First-principles data

Crystal & Space group & Case & Functional & Result & experimental value \\
\hline
In₄AlP₄As & #119 & at 1 GPa & PET-OMAD-S (machine-learned potential) & lowest zone-center optical phonon frequency (negative if imaginary) 46.01 1/cm & - \\
Zn₄Hg₂Se₂TeS₃ & #5 & - & SevenNet-0 (machine-learned potential) & Hill shear modulus 15.84 GPa; Young's modulus (Voigt–Reuss–Hill average) 43.05 GPa; ν_H 0.359; longitudinal wave speed c_L in a polycrystal 3.532 km/s; polycrystalline transverse sound velocity 1.657 km/s; elastic Debye temperature θ_D 189.8 K & - \\
TaTi₅C₃ & #146 & - & PET-MAD-S 1.6 (machine-learned potential) & volume 13.3 A^3/atom & - \\
delta-AuSn & #194 & - & BLYP & volume 26.2 A^3/atom & volume = 22.35 Å³/atom (diffraction) \\
Sr₂SSe & #160 & - & LDA & E_form -2.28 eV/atom & - \\
YMoN₃ & #40 & biaxially strained by -1.5% in the (010) plane & PET-OMat-S (machine-learned potential) & volume 14.6 A^3/atom & - \\
MgCd3O4 & Pmmm & - & PBEsol & volume 12.2 A^3/atom & - \\
Sc2Se3 & Pnma & +4.5% biaxial strain in the (001) plane & HSE06 & calculated energy gap 1.00 eV & unstrained Sc2Se3 (Fddd): band gap = 2.13 eV \\